When CsGdZnTe3 (Cmcm) is measured, the band gap is 2.13 eV (single crystal, single-crystal optical absorption). When orthorhombic CsGdZnTe₃ in Cmcm is calculated with HSE06, the calculated widest gap near the Fermi level is 1.967 eV, the calculated gap between filled and empty levels is 1.967 eV and the largest spin moment on one atom is 7.066 μB.